First-principles data

When ZrPt3 (Pm-3m) is measured, the volume is 15.88 Å³/atom (diffraction). At the r2SCAN meta-GGA level, ZrPt3 (P63/mmc) shows a volume of 16.3 Å³/atom. At the r2SCAN meta-GGA level, RuMo (#164) shows an energy of formation of 0.14 eV/atom. As measured, ZnO (P63mc) has a thermal conductivity of 0.54 W/(cm K) (wurtzite, 300 K), a thermal conductivity of 60 W/(m K) (wurtzite, in the basal plane) and a thermal conductivity of 54 W/(m K) (single crystal, along c, 300 K). At the DFT (PBEsol) level, wurtzite ZnO (P63mc) shows a lowest optical phonon at the zone centre (negative if imaginary) of 94.81 cm⁻¹, a mean lattice thermal conductivity at 300 K of 47.19 W/(m K), a lattice thermal conductivity across the c axis at 300 K of 44.90 W/(m K), a lattice thermal conductivity along the c axis at 300 K of 51.77 W/(m K) and a mean lattice thermal conductivity at 300 K with a single isotope of each element of 52.51 W/(m K). At the DFT (PBEsol) level, MgZnSSe (#156) (pressurized to 1.5 GPa) shows a lowest optical phonon at the zone centre (negative if imaginary) of 52.12 cm⁻¹, a mean lattice thermal conductivity at 300 K of 10.40 W/(m K), a lattice thermal conductivity across the c axis at 300 K of 10.90 W/(m K), a lattice thermal conductivity along the c axis at 300 K of 9.400 W/(m K) and a mean lattice thermal conductivity at 300 K with a single isotope of each element of 10.99 W/(m K). According to DFT (PBEsol), TaPt2Al (#123) has a resistivity times mean free path, ρλ (mean over directions) of 8.898 10⁻¹⁶ Ω m², a resistivity times mean free path, ρλ (in the basal plane) of 8.224 10⁻¹⁶ Ω m², a resistivity times mean free path, ρλ (along c) of 10.64 10⁻¹⁶ Ω m², a Poisson's ratio (Hill average) of 0.368, a longitudinal speed of sound in a polycrystal of 4.429 km/s and a transverse speed of sound in a polycrystal of 2.026 km/s. According to PET-OMat-S (machine-learned potential), sodium antimony hexafluoride (#225) (uniaxial ε_[111] = +3%, ε⊥ = 0) has an energy relative to the unstrained cell of 1.498 meV/atom and a uniaxial stress, positive in tension of 0.812 GPa. When unstrained CdS (wurtzite, P63mc) is measured, the electron mass is 0.21 m_e (300 K). At the revTPSS level, zinc-blende cadmium(II) sulfide (ε_biax = -1.2% in the (001) plane) shows a mean electron mass of 0.13 m_e. At the PET-OMat-S (machine-learned potential) level, ordered In0.5Al0.5P (#115) (ε_biax = +2.4% in the (100) plane) shows a volume of 24.2 Å³/atom. In the lab, unstrained InP (zincblende, F-43m) shows a band gap of 1.34 eV (298 K, direct). At the HSE06@PBE level, zinc-blende indium monophosphide ((111) biaxial strain, ε∥ = +1.5%, ε⊥ = 0) shows a theoretical smallest direct gap of 1.095 eV. According to rSCAN, rock-salt strontium monoselenide (#225) has a mean electron mass of 0.39 m_e. According to PET-OMAD-S (machine-learned potential), HfZr2NbN4 (#187) has a bulk modulus of 249 GPa. At the PET-OMAD-S (machine-learned potential) level, L21 TiNi2Ga shows a shear modulus (Hill average) of 50.27 GPa, a Young's modulus (Hill average) of 137.2 GPa, an elastic constant C11 of 194.4 GPa, an elastic constant C12 of 156.9 GPa, an elastic constant C44 of 94.88 GPa and a Poisson's ratio (Hill average) of 0.365. According to DFT (PBEsol), BeCdZnTe3 (P3m1) has an elastic constant C13 of 30.58 GPa, an elastic constant C33 of 98.04 GPa, an elastic constant C44 of 19.10 GPa, a Poisson's ratio (Hill average) of 0.305, a longitudinal speed of sound in a polycrystal of 3.710 km/s and a transverse speed of sound in a polycrystal of 1.967 km/s. According to r2SCAN+D3(BJ), ScP2 (#191) has a volume of 16.2 Å³/atom. At the PET-OMat-S (machine-learned potential) level, WAlN2 (P3m1) shows a bulk modulus of 235 GPa. At the DFT (PBEsol) level, O3-NaScO2 (ε_biax = -1% in the (0001) plane) (remark: without LO-TO splitting) shows a top optical phonon of 539 cm-1. As measured, SiC (3C (zinc blende), F-43m) has a highest zone-centre phonon of 797.5 cm⁻¹ (292 K, FTIR reflectance). According to PET-OMat-S+D3(BJ) (machine-learned potential), 2H-carborundum (#186) (remark: without LO-TO splitting) has a top optical phonon of 834 cm-1. According to DFT (PBE), wurtzite MgSe (P63mc) (+2% biaxial strain in the (0001) plane) has a volume of 28.0 Å³/atom. Measurements on AlN (2H, P63mc) at ambient pressure find a band gap of 6.2 eV (direct). At the PW91 level, 2H-aluminium nitride (pressurized to 20 GPa) shows a theoretical smallest direct gap of 4.918 eV. At the GFN1-xTB (tight binding) level, cubic boron monoarsenide (#216) (ε_biax = -1.6% in the (111) plane) shows a mean electron mass of 0.34 m_e. At the r2SCAN0 level, BaScGeH (P3m1) (on the lattice of BaAlGeH) shows a theoretical smallest direct gap of 2.755 eV. According to DFT (PBEsol), MoGeSi (I4mm) has a lowest optical phonon at the zone centre (negative if imaginary) of 201.1 cm⁻¹, a resistivity from phonons at 300 K (in the basal plane) of 20.05 μΩ cm, a resistivity from phonons at 300 K (along c) of 14.28 μΩ cm, an electron-phonon coupling constant λ of 0.089 and an electrons' mean free path at 300 K of 31.30 nm. When TaC (Fm-3m) is measured, the plasma energy is 7.9 eV (fit to optical phase data). At the DFT (PBEsol) level, cubic tantalum(IV) carbide shows a density of states within about 0.2 eV of the Fermi level of 0.313 states/eV per atom, a mean Fermi velocity of 9.623 10⁵ m/s, a Drude plasma energy (mean over directions) of 8.310 eV and a resistivity times mean free path, ρλ (mean over directions) of 6.938 10⁻¹⁶ Ω m². In the lab, Na (Im-3m) shows a volume of 37.71 Å³/atom (5 K, diffraction). According to DFT (PBEsol), elemental sodium (#229) has a volume of 35.8 Å³/atom.